First-principles data

With PBEsol, we obtain for famatinite (Cu₃SbS₄) (remark: doubtful) a DOS near E_F (about ±0.2 eV) of 0.243 states/eV per atom. Calculations on HfTa2NbN4 in P-6m2 (P-6m2 order with 20% unlike pairs) with LDA yield a DOS near E_F (about ±0.4 eV) of 0.248 states/eV per atom. With LDA, we obtain for CdO in Fm-3m a cell volume per atom of 12.4 Å³/atom. In the lab, CdO (Fm-3m) shows a volume of 12.95 Å³/atom (diffraction). Calculations on ordered Ge₀.₅Si₀.₅O₂ in Pmmm, orthorhombic with MACE-MPA-0 (machine-learned potential) yield a heat of formation of -2.25 eV atom⁻¹. Calculations on HfNiSi₂ in Pmn2₁, orthorhombic with r2SCAN (remark: doubtful: it includes the strain energy of another functional's geometry) yield a heat of formation of -0.56 eV atom⁻¹. With HSE06@PBE, we obtain for cubic lead zirconium oxide (optimization started from an orthorhombic Pmmm cell) a calculated band-gap energy of 3.50 eV. With PBEsol, we obtain for FeMn₃Zn₄ in P4/mmm, tetragonal a mass per unit volume of 8.012 g/cc, an average distance from each atom to its closest neighbor of 2.583 Å, a lattice parameter a of 5.282 Å, a unit-cell parameter c of 3.582 Å and a ⟨d⟩ from the Fe site to its 8 NNs of 2.579 Å. Calculations on ordered Ga₀.₅In₀.₅N in P4/mmm, tetragonal (under an applied pressure of 3 GPa) with MS2 yield a cell volume per atom of 11.0 Å³/atom. Calculations on RhCo in Fd-3m with RPBE yield a DOS near E_F (about ±0.4 eV) of 1.323 states/eV per atom, a spin polarisation near the Fermi level of -36.72 % and a largest on-site spin moment of 1.941 Bohr magnetons. Calculations on ordered InGa₀.₅Al₀.₅O₃ in R3, rhombohedral (under an applied pressure of 7.5 GPa) with MACE-MPA-0+D3(BJ) (machine-learned potential) yield a cell volume per atom of 10.3 Å³/atom. Calculations on In3PAsSb in Pm with PBE yield a lattice parameter a of 7.671 Å, a b-axis lattice constant of 4.424 Å, a unit-cell parameter c of 10.86 Å, a mass per unit volume of 5.156 g/cc, an average distance from each atom to its closest neighbor of 2.664 Å and a β angle of the conventional unit cell of 90.00 deg. Calculations on TiSiC₂ in P6₃mc, hexagonal with PBEsol yield a cell volume per atom of 11.6 Å³/atom. With PBEsol, we obtain for KHClF in Ima2 (remark: doubtful) a hole effective mass m_h* harmonically averaged over directions of 2.249 mₑ. With PBE, we obtain for HFeO₂ in P1̄, triclinic a largest on-site spin moment of 3.460 Bohr magnetons. In the lab, HFeO2 (α (goethite), Pnma) shows an ordered moment of 4 μB (for Fe). With HSE06@PBE, we obtain for ordered Hf₀.₅Zr₀.₅O₂ in P4̄m2, tetragonal ((001) plane strained biaxially by +0.8%) a calculated band-gap energy of 6.16 eV. With PBE, we obtain for Sn2GeSi in P3m1 (remark: doubtful) a G_H of 32.11 GPa, a VRH Young's modulus of 79.23 GPa, an elastic tensor component C11 of 97.15 GPa, an elastic tensor component C12 of 29.68 GPa, an elastic tensor component C13 of 19.97 GPa and an elastic tensor component C33 of 112.8 GPa. Calculations on Sc₅BN₆ in P3m1, trigonal with WC yield a calculated minimum direct band gap of 1.996 eV. Calculations on YFe2Si2 in I4/mmm with vdW-DF-cx yield a DOS near E_F (about ±0.2 eV) of 0.877 states/eV per atom. Calculations on ScPb2TaO6 in P4/mmm (started as P4/mmm) with r2SCAN (remark: doubtful) yield a hole effective mass m_h* harmonically averaged over directions of 0.518 mₑ. With LDA, we obtain for rock-salt lithium chloride a calculated band-gap energy of 6.48 eV. As measured, LiCl (Fm-3m) has a band gap of 9.4 eV (NaCl structure). With SCAN, we obtain for InGaAlAs₃ in P3m1, trigonal a calculated minimum direct band gap of 0.275 eV. With PW91, we obtain for Zr₃CN₂ in C2/m, monoclinic a DOS near E_F (about ±0.4 eV) of 0.294 states/eV per atom. With PET-OMat-S (machine-learned potential), we obtain for CuCo₄Ni₃ in P4̄m2, tetragonal a bulk modulus B of 180 GPa. Calculations on Ba₂TiSnO₆ in P4/mmm, tetragonal ([110] axis strained uniaxially by +4.5%) with r2SCAN yield an energy relative to the unstrained structure of 21.01 meV/atom and a stress along the uniaxial loading direction (positive for tension) of 11.20 GPa.